DFT results

Experiment gives unstrained MnSe (P63mc) a volume of 24.70 Å³/atom (diffraction). With DFT-PBEsol, we obtain for MnSe (space group No. 194) (+2.4% biaxial strain in the (11-20) plane) (remark: not the ground state) a mean atomic volume of 17.9 Å^3/atom.

With DFT-PBEsol, we obtain for NbTaV2Si4 (space group No. 47) (at 4 GPa) a mean atomic volume of 13.8 Å^3/atom.

With PET-OMat-S (machine-learned potential), we obtain for Mo3Cr3Sn2 (space group No. 155) a mean atomic volume of 15.3 Å^3/atom.

Calculations on Co4Al3Fe (space group No. 229) with PET-OMat-S (machine-learned potential) yield a mean atomic volume of 11.5 Å^3/atom.

With DFT-PBEsol, we obtain for Zn2SeTe (space group R3m) a mean atomic volume of 25.2 Å^3/atom.

Calculations on HfTiNb2O8 (space group No. 21) with DFT-PBEsol yield a mean atomic volume of 12.9 Å^3/atom.

Calculations on ordered Sn0.5Ge0.5O2 (space group No. 31) with DFT-PBE yield a mean atomic volume of 11.3 Å^3/atom.

Calculations on Ga7AlP8 (space group P3m1) with GFN1-xTB (tight binding) yield a mean atomic volume of 22.4 Å^3/atom.

With PET-OMat-S (machine-learned potential), we obtain for ordered Ga0.5Al0.5N (space group No. 156) (+1% biaxial strain in the (0001) plane) a mean atomic volume of 11.4 Å^3/atom.

With PET-OMat-S (machine-learned potential), we obtain for WTi2ZrN4 (space group P2/m) a mean atomic volume of 10.4 Å^3/atom.

When SiO2 (C2221) is measured, the volume is 15.08 Å³/atom (diffraction). With DFT-PBE, we obtain for orthorhombic tridymite (SiO2) (space group No. 20) a mean atomic volume of 15.7 Å^3/atom.

Calculations on Dy2Ni2SiGe2 (space group No. 63) with DFT-PBE yield a mean atomic volume of 17.2 Å^3/atom.

With PBE+D3(BJ), we obtain for Hf5S6Se4 (space group Cm) a mean atomic volume of 22.7 Å^3/atom.

With DFT-PBEsol, we obtain for LaBiAl2O6 (space group I-42m) (-1.5% uniaxial strain along [001]) a mean atomic volume of 10.7 Å^3/atom.

When PbHfO3 (Pbam) is measured, the volume is 14.12 Å³/atom (diffraction). With SevenNet-l3i5 (machine-learned potential), we obtain for cubic PbHfO3 a mean atomic volume of 14.4 Å^3/atom.

With DFT-PBEsol, we obtain for TlNbO3 (space group Pbcm) a mean atomic volume of 17.7 Å^3/atom.